Simulation summary

compound	space group	case	method	remark	result	measured
AgCoAlF6	P321	-	PBE+U	-	formation enthalpy -2.71 eV per atom	-
HfVSe4	P2/m	-	DFT-PBEsol	doubtful: the average over energy may be far from the value at the Fermi level itself, and can even change the other way	DOS near E_F (about ±0.2 eV) 0.455 states/eV per atom; spin polarisation in the vicinity of the Fermi level 70.17 %	-
MoS4Ta	#187	-	PBE+D3(BJ)	-	C33 68.49 GPa; C44 13.67 GPa	-
InGa5Sc2N8	P-42m	-	GFN1-xTB (tight binding)	-	isotropic shear modulus μ (Hill approximation) 40.26 GPa; Young's modulus E in the Hill approximation 106.2 GPa; C11 144.7 GPa; C12 81.32 GPa; C13 72.85 GPa; C33 135.1 GPa	-
S2W	#194	+1.2% uniaxial strain along [11-20]	GFN1-xTB (tight binding)	-	average electron effective mass 0.58 mₑ	-
Al5InTe3Se3	-	sheet	DFT-r2SCAN	-	unit cell dimension a 3.973 Å; unit-cell parameter b 20.61 Å; average nearest-neighbor distance ⟨d_NN⟩ 2.536 Å; vertical height h between the lowest and highest atoms 5.234 Å; distance from tellurium to the closest atom in its first coordination shell 2.639 Å; longest Te–X distance (X = first-shell neighbor) 2.682 Å	-
In6O12W	#148	+3% biaxial strain in the (0001) plane	DFT-PBEsol	-	average volume per atom 12.7 Å^3/atom	unstrained In6O12W (R-3): volume 12.19 Å³/atom (diffraction)
rutile-type O2Si	-	-1.2% uniaxial strain along [110]	DFT-PBEsol	-	average volume per atom 7.8 Å^3/atom	unstrained O2Si (P42/mnm): volume 7.76 Å³/atom (diffraction)